First-principles data

crystal	symmetry	case	theory	remark	result	experiment
lithium rhodium hydride (Li$_4$RhH$_4$)	#87	Ni on the Rh site, 1 in 4	DFT (PBEsol)	-	density of states N(E) averaged over approximately E$_F$ ± 0.4 eV 0.143 states/eV per atom	-
NbSnS4	-	sheet	DFT (PBE)	-	density of states N(E) averaged over approximately E$_F$ ± 0.4 eV 0.344 states/eV per atom	-
IrPtGeSi(100) surface	#31	5.4 Å film	DFT (PBEsol)	-	E$_{vac}$ − E$_F$ 4.87 eV	-
B$_2$NP(11$\bar{2}$0) surface	#156	5.8 Å film	DFT (PBEsol)	-	electron affinity χ 4.49 eV	-
PbSiC2	P3m1	(11-20) surface, 8.5 Å film	DFT (PBE)	-	E$_{vac}$ − E$_F$ 4.73 eV	-
GaB$_2$P$_3$	#156	Si on the P site (next to 1 B), 1 in 12	PET-MAD-S 1.6 (machine-learned potential)	-	ΔE$_{sub}$ 1.54 eV	-
CaMgTe2	P3m1	-	PET-OMAD-S (machine-learned potential)	without LO-TO splitting	highest optical phonon frequency at Γ 238 cm^-1	-
SnSi$_2$CGe$_2$(010) surface	#44	5.8 Å film	DFT (PBEsol)	-	surface energy σ 1.03 J/m^2	-
P-copper tungsten sulfide	-	nanosheet, 2 layers	r²SCAN+D3(BJ)	-	cleavage energy 0.35 J/m^2	-
InTe	-	Sb substituting for Te in a sheet, 1 in 18	DFT (PBEsol)	doubtful: it includes the strain energy of another functional's geometry	ΔE$_{sub}$ 1.47 eV	-
In$_2$GaP$_2$As(100) surface	#44	4.2 Å film	HSE06@PBE	-	electron affinity χ 3.32 eV	-
ordered Sn$_{0.5}$Ge$_{0.5}$O	#99	-	SevenNet-l3i5 (machine-learned potential)	doubtful: it includes the strain energy of another functional's geometry	E$_{mix}$ (ref. SnO and GeO, both P4/nmm) 16.84 meV atom⁻¹	-
ordered Al$_{0.5}$Ga$_{1.5}$O$_3$	#8	-	HSE06@PBE	-	calculated E$_{gap}$ 4.49 eV	Al0.5Ga1.5O3 (alloy, monoclinic beta, C2/m): band gap = 5.15 eV (film, XPS energy loss onset)
intermetallic CoPt$_2$Ni	#47	-	EAM (force field)	-	Voigt–Reuss–Hill shear modulus 60.91 GPa; Hill Young's modulus E$_H$ 167.5 GPa; Voigt-Reuss-Hill Poisson ratio ν$_{VRH}$ 0.375; aggregate compressional wave velocity V$_P$ 4.294 km s⁻¹; aggregate shear-wave velocity V$_S$ 1.919 km s⁻¹; Debye temperature (elastic) 275.9 K	-
gold(110) surface	#229	6.9 Å film	DFT (PBEsol)	-	average distance from each atom to its closest neighbor 2.806 Å; separation of the film's two opposite outermost atomic planes 4.581 Å; smallest interatomic separation 2.806 Å	-
intermetallic NiCu$_3$(010) surface	#12	7.5 Å film	DFT (PBEsol)	-	E$_{vac}$ − E$_F$ 4.54 eV	-
Hf$_4$Nb$_2$CN$_5$	#164	-	DFT-LDA	-	density of states N(E) averaged over approximately E$_F$ ± 0.4 eV 0.243 states/eV per atom	-
ordered Ge$_{1.5}$Si$_{1.5}$N$_4$	#5	-	DFT (PBEsol)	doubtful: it includes the strain energy of another functional's geometry	enthalpy of formation -0.66 eV/atom	-
niobium rhenium silicide (NbReSi)	#189	(10$\bar{1}$0) surface, 17.9 Å film	DFT (PBE)	-	E$_{vac}$ − E$_F$ 4.44 eV	-
rock-salt tantalum(IV) carbide(001) surface	#225	8.9 Å film	PET-OMAD-S (machine-learned potential)	-	surface energy σ 1.63 J/m^2	TaC (phase not stated): mean surface energy = 1.29 J/m² (1373 K)
NiTeSe	#156	Co on the Ni site, 1 in 9	rSCAN	-	density of states N(E) averaged over approximately E$_F$ ± 0.4 eV 0.433 states/eV per atom	-
copper chromium disulfide	#160	Cl on the S site (4-fold site), 1 in 14	DFT (PBEsol)	-	unit cell dimension a 3.446 Å; unit cell dimension c 18.25 Å; average nearest-neighbor distance at the 4-coordinate dopant site 2.401 Å; atomic volume change ΔΩ/Ω$_0$ -0.255 %	-
A-type lanthanum sesquioxide	-	neutral La monovacancy, 30-atom cell	DFT (PBEsol)	-	mean radial shift ⟨Δr⟩ of the defect's first neighbours (negative if inward) 0.330 Å; displacement d$_{max}$ of the most displaced host atom 0.895 Å	-
rutile germanium(IV) oxide	#136	-	PBE+D3(BJ)	doubtful: it includes the strain energy of another functional's geometry	enthalpy of formation -1.72 eV/atom	formation enthalpy = -580.2 kJ/mol (crII, 298.15 K)
SnTeSe	-	sheet	revPBE	doubtful: it includes the strain energy of another functional's geometry	mixing enthalpy ΔH$_{mix}$ with respect to SnTe$_2$ and SnSe$_2$ in the same 2D structure 10.18 meV atom⁻¹	-
beta-MoSi2	P6222	(0001) surface, 4.4 Å film	DFT (PBE)	-	E$_{vac}$ − E$_F$ 4.18 eV	MoSi2 (I4/mmm): work function = 4.73 eV
sphalerite zinc monoselenide(110) surface	-	12.2 Å film	r2SCAN meta-GGA	-	ionization potential (IP) 6.01 eV	ionisation energy = 6.82 eV ((110) face, photothreshold)
ordered NbW$_{0.5}$Mo$_{0.5}$S$_4$	#156	Ta on the Nb site (site 1 of 2), 25% Ta	TPSS	doubtful	density of states N(E) averaged over approximately E$_F$ ± 0.4 eV 0.339 states/eV per atom	-
LiSrSbS$_3$	#14	Ni on the Li site, 1 in 4	PBE0	-	calculated HOMO-LUMO gap 2.333 eV; net spin magnetisation per cell 1 μ_B; largest local magnetic moment (spin contribution) 0.934 μ_B	-
TaSiC$_2$	#186	-	SevenNet-l3i5 (machine-learned potential)	-	Voigt–Reuss–Hill shear modulus 71.52 GPa; Hill Young's modulus E$_H$ 191.6 GPa; elastic tensor component C$_{11}$ 318.4 GPa; elastic tensor component C$_{12}$ 132.2 GPa; elastic tensor component C$_{13}$ 142.4 GPa; elastic tensor component C$_{33}$ 316.8 GPa	-
intermetallic SrGa$_4$(100) surface	#139	6.6 Å film	PBE+D3(BJ)	-	E$_{vac}$ − E$_F$ 3.91 eV	-
chromium iron telluride (CrFeTe$_2$)	#164	-	DFT (PBEsol)	-	lowest optical phonon frequency at Γ (imaginary shown as negative) 151.3 cm^-1	-